DFT results

Fe4HfSi3 in P4/mmm by r2SCAN → calculated E_gap 0.00 eV
TlFeB₂O₆ in R3̄, #148, at the lattice parameters of InFeB₂O₆ by HSE06 → calculated E_gap 3.14 eV
LaIn in Imma by optB88-vdW → calculated E_gap 0.00 eV
Sc₃CuO₆ in P1̄, #2, at the lattice parameters of Gd₃CuO₆ by M06-2X → calculated E_gap 5.14 eV
Ga₆P₂As₃Sb in P4̄m2, #115, under biaxial strain of +2% in the (001) plane by PBEsol → calculated E_gap 0.38 eV
In3AlP3As in Cm by HSE06 → calculated E_gap 1.53 eV
LaNbO₄ in I4₁/a, #88, under uniaxial strain of +3% in the [001] direction by PBEsol → calculated E_gap 4.16 eV; vs experiment: unstrained LaNbO4 (monoclinic fergusonite, C2/c): band gap 4.35 eV (powder, UV-vis diffuse reflectance)
KCd2AlS4 in I-42m by DD-RSH-CAM → calculated E_gap 3.08 eV